At the a Pourbaix diagram (r2SCAN+rVV10, with tabulated energies of ions and oxides) level, Ruddlesden-Popper distrontium titanate [I4/mmm, no. 139] (pH: 7) shows a driving force to decompose in water at pH 7 and 1.23 V of 0.34 eV per atom, a share of its atoms other than O and H that dissolve or leave as gas at pH 7 and 1.23 V of 67 % and a volume of the solids with oxygen that it turns into at pH 7 and 1.23 V, over its own of 0.3.
At the a Pourbaix diagram (r2SCAN, with tabulated energies of ions and oxides) level, CoRuF8 [P-1] (pH: 7) shows a driving force to decompose in water at pH 7 and 1.23 V of 0.90 eV per atom, a share of its atoms other than O and H that dissolve or leave as gas at pH 7 and 1.23 V of 80 % and a volume of the solids with oxygen that it turns into at pH 7 and 1.23 V, over its own of 0.5.